formula, symmetry, system, theory, volume [Å³ per atom], expt.
GeSe2, Fdd2, +2.4% biaxial strain in the (100) plane, PET-OMat-S+D3(BJ) (machine-learned potential), 30, -
AgZnGaSe3, Cm, +1% uniaxial strain along [010], MACE-MPA-0 (machine-learned potential), 25, -
PtNi7, P-6m2, -, DFT (PBEsol), 11, -
ordered Mg0.25Cd0.75Po, P-43m, -, BEEF-vdW, 40, -
CsKIn2F6, R3, (10-10) in-plane biaxial strain of +0.8%, CHGNet 0.3.0+D3(BJ) (machine-learned potential), 20, -
Tl-2212 (Ba2CaCu2Tl2O8), -, -, PET-MAD-S 1.6 (machine-learned potential), 15, volume = 14.52 Å³/atom (diffraction)
Al4NAs3, Amm2, 4 GPa, PET-OMat-S (machine-learned potential), 19, -
NaLaIn2Cl6, R3, -, DFT (PBEsol), 31, -
Ba2ZnAl, Imm2, -, hybrid DFT (HSE06), 33, -
LiNbFeSn, F-43m, (001) in-plane biaxial strain of +1%, DFT (PBEsol), 14, -
Nb3TaCo4, P4/mmm, -, DFT (r2SCAN), 15, -
Sn7Si2C3, Cm, -, DFT (PBEsol), 22, -